Computed values

crystal	symmetry	system	experiment	method	cell volume per atom [A^3/atom]
ordered Sn0.5Si0.5C	P63mc	+1.5% uniaxial strain along [11-20]	-	DFT (PBEsol)	13.2
2H-tungsten(IV) selenide	-	-	volume 20.15 Å³/atom (diffraction)	rev-vdW-DF2	21.0
KInH2S2	Pm	-	-	DFT (PBEsol)	20.1
RuIr	P-6m2	-0.5% biaxial strain in the (10-10) plane	-	DFT (PBEsol)	13.6